Computed values

[DFT (PBEsol)] ordered Sc₀.₆In₀.₄N (#166), +2% uniaxial strain along [0001], other dimensions held: mean distance to the closest neighbouring atom = 2.277 Å, shortest bond length from In to its first coordination sphere = 2.322 Å, first-shell In bond distance (max.) = 2.325 Å
[MACE-MPA-0 (machine-learned potential)] TiSiGe (F222): cell volume per atom = 15.1 Å3/atom
[vdW-DF-cx] CaH2GeO4 (I-42d): calculated minimum direct band gap = 4.431 eV
[PBE0@PBE] BaAlGaO3F2 (P-62c): calculated minimum direct band gap = 6.829 eV
[PET-MAD-S 1.6 (machine-learned potential)] Li₃BiO₄ (#31) (remark: without LO-TO splitting): highest-frequency Γ mode without LO–TO splitting = 644 cm⁻¹
[DFT-LDA] NbN (Fm-3m): cell volume per atom = 10.3 Å3/atom; vs measured: volume 10.57 Å³/atom (diffraction)
[DFT (PBE)] NiSi2 (Fm-3m), at 3 GPa (remark: without LO-TO splitting): highest-frequency Γ mode without LO–TO splitting = 325 cm⁻¹
[HSE06 hybrid DFT] 2H-silicon carbide (#186), started as wurtzite: calculated minimum direct band gap = 5.070 eV; vs measured: SiC (3C, F-43m): smallest direct gap 6.0 eV (298 K)